With r²SCAN, we obtain for the hafnium niobium carbide HfNbC (P3m1, #156) an average volume per atom of 15 Å³ per atom. With r²SCAN, we obtain for double perovskite Ba₂ScNbO₆ an average volume per atom of 14 Å³ per atom. With r²SCAN, we obtain for Sr₃B₂N₄ (Cmmm, #65) an average volume per atom of 17 Å³ per atom. With r²SCAN+rVV10, we obtain for VOF₃ (vanadium oxytrifluoride) (Cmc2₁, #36) an average volume per atom of 12 Å³ per atom. In experiments on VOF3 (P21/c), the volume is 13.02 Å³/atom (183 K, diffraction). With r²SCAN, we obtain for BaGd₇Sc₈O₁₅F (Cm, #8) an average volume per atom of 18 Å³ per atom. With r²SCAN, we obtain for ScTc₂ intermetallic (Fd-3m, #227) an average volume per atom of 17 Å³ per atom. Calculations on CsSi (I41/acd) with r²SCAN+rVV10 yield an average volume per atom of 37 Å³ per atom. In experiments on CsSi (P-43n), the volume is 38.53 Å³/atom (293 K, diffraction). Calculations on AgPH₂S (P4₁, #76) with r²SCANh yield an average volume per atom of 18 Å³ per atom. With r²SCAN, we obtain for Zn₂(NH₂)F₃ (Pmn2₁, #31) an average volume per atom of 11 Å³ per atom. Calculations on the barium scandium oxide BaSc₂O (P-4m2, #115) (NM calculation) with r²SCAN yield an average volume per atom of 29 Å³ per atom. Calculations on the calcium copper oxide CaCu₂O₄ (P4/mnc, #128) with r²SCAN yield an average volume per atom of 13 Å³ per atom. Calculations on Sr₂(CN₂)F₂ (P-3m1, #164) with r²SCAN+rVV10 yield an average volume per atom of 17 Å³ per atom. With r²SCAN, we obtain for the mercury titanium sulfide HgTiS₂ (R-3m, #166) an average volume per atom of 23 Å³ per atom. Calculations on LuRhAl intermetallic (Pnma, #62) with r²SCAN yield an average volume per atom of 18 Å³ per atom. With r²SCAN, we obtain for the lanthanum nickel zinc carbide La₄₇Ni₁₅ZnC (Cm, #8) an average volume per atom of 30 Å³ per atom. Calculations on the cesium neodymium telluride CsNdTe₂ (P6₃/mmc, #194) with vdW-DF-cx yield an average volume per atom of 40 Å³ per atom. Experiment gives CsNdTe2 (R-3m) a volume of 40.78 Å³/atom (diffraction).